Simulation summary

When the (001) face of monoclinic KAgSiO3 (space group C2/c) (slab thickness = 5.0 Å) is calculated with DFT (PBEsol), the average nearest-neighbor distance ⟨d_NN⟩ is 1.852 angstrom, the distance between the top and bottom atomic planes of the slab is 3.659 angstrom and the minimum distance between any two atoms is 1.597 angstrom. We ran PET-MAD-S 1.6 (machine-learned potential) on trigonal GaAlN2 (space group P3m1) and found that its ΔE_f is -1.2 eV/atom. We ran rev-vdW-DF2 on tetragonal rhenium nitride tetrachloride (space group I4) and found that its calculated largest spacing between adjacent energy levels near the Fermi level is 1.190 eV and its calculated electronic gap between occupied and empty levels is 0.880 eV. We ran r2SCAN+rVV10 on a neutral Ga-on-Se antisite (site 5 of 6) in a sheet of In5GaSe6 (36-atom cell, from the pure elements) (remark: doubtful: it includes the strain energy of another functional's geometry) and found that its formation enthalpy is 3.3 eV. We ran DFT (r2SCAN) on orthorhombic HfNiSi2 (space group Pmn21) (remark: doubtful: it includes the strain energy of another functional's geometry) and found that its ΔE_f is -0.6 eV/atom. When a (001) film of WMo (about 9 Å thick ({110} on the underlying cubic axes), with Ru for the outermost Mo) is calculated with DFT (r2SCAN), the calculated band-gap energy is 0.0 eV. When MgCd4ZnS6 (space group P3m1) is calculated with HSE06@PBE, the calculated largest spacing between adjacent energy levels near the Fermi level is 2.397 eV and the calculated electronic gap between occupied and empty levels is 2.397 eV. We ran DFT (r2SCAN) on Bi substituting for Ge (4-fold site) in Ge5SiN8 (space group R-3m) (1 in 10) (remark: doubtful) and found that its net spin magnetization integrated over the cell is 0.438 Bohr magnetons and its largest on-site spin moment is 0.078 Bohr magnetons. In the lab, Na2PdC2 (P-3m1) shows a smallest direct gap of 2.09 eV (powder, diffuse reflectance). We ran HSE06@PBE on trigonal Na2PdC2 (space group P-3m1) and found that its calculated band-gap energy is 1.6 eV. When the (001) face of tetragonal tungsten disilicide (space group I4/mmm) (slab thickness = 3.9 Å) is calculated with DFT-LDA, the density of states N(E) averaged over approximately E_F ± 0.2 eV is 1.137 states/eV per atom. When neutral Co_Ag in tetragonal CoAgAl2 (space group P4/mmm) (32 atoms per supercell, pure elements as reference) is calculated with SevenNet-l3i5 (machine-learned potential), the formation enthalpy is 0.1 eV. When the (110) face of tetragonal Ti3NbN4 (space group P4/mmm) (slab thickness = 6.5 Å) is calculated with DFT (PBEsol) (remark: doubtful: it includes the strain energy of another functional's geometry), the surface energy is 1.6 J m-2. When the (10-10) surface of MnBi (space group P63/mmc) (11.0 Å film) is calculated with DFT (PBEsol), the average nearest-neighbor distance ⟨d_NN⟩ is 2.769 angstrom, the distance between the top and bottom atomic planes of the slab is 9.719 angstrom and the minimum distance between any two atoms is 2.710 angstrom. We ran DFT (PBE) on tetragonal Cs2NaAgF6 (space group I4/mmm) (remark: doubtful) and found that its directionally averaged hole effective mass (harmonic mean) is 7.463 mₑ. When SrAlSi (space group P-6m2) is calculated with DFT (r2SCAN), the density of states N(E) averaged over approximately E_F ± 0.4 eV is 0.366 states/eV per atom. We ran revPBE on rhombohedral MnFeCo6Si8 (space group R3) (remark: doubtful: it includes the strain energy of another functional's geometry) and found that its ΔE_f is -0.5 eV/atom. In the lab, Ag (Fm-3m) shows a work function of 4.5 eV (value at 0 K). When the (0001) surface of hcp Ag (space group P63/mmc) (14.5 Å film) is calculated with DFT (PBE), the work function is 4.4 eV. We ran WC on I substituting for Te (site 2 of 4) in Cd5STe4 (space group Cm) (1 in 12) (remark: doubtful) and found that its net spin magnetization integrated over the cell is 0.148 Bohr magnetons and its largest on-site spin moment is 0.015 Bohr magnetons. When Cd_Au in tetragonal Zr2Au (space group I4/mmm) (1 out of 9) is calculated with DFT (PBE), the density of states N(E) averaged over approximately E_F ± 0.4 eV is 0.737 states/eV per atom. When tetragonal CsKClI (space group P4/mmm) is calculated with RPBE+D3(BJ), the calculated band-gap energy is 4.3 eV. We ran DFT (PBE) on tetragonal PtNiGe (space group I-4m2) and found that its density of states N(E) averaged over approximately E_F ± 0.4 eV is 0.374 states/eV per atom. We ran DFT (PBE) on NaAg3Li4Se4 (space group P-43m) and found that its electron effective mass m* is 0.12 mₑ. When the (100) face of monoclinic CoNiAl2 (space group P21) (slab thickness = 13.8 Å) is calculated with DFT-LDA (remark: doubtful: it includes the strain energy of another functional's geometry), the surface energy is 2.3 J m-2. When the (10-10) face of wurtzite zinc sulfide (slab thickness = 9.8 Å) is calculated with PET-MAD-S 1.6 (machine-learned potential), the surface energy is 0.5 J m-2.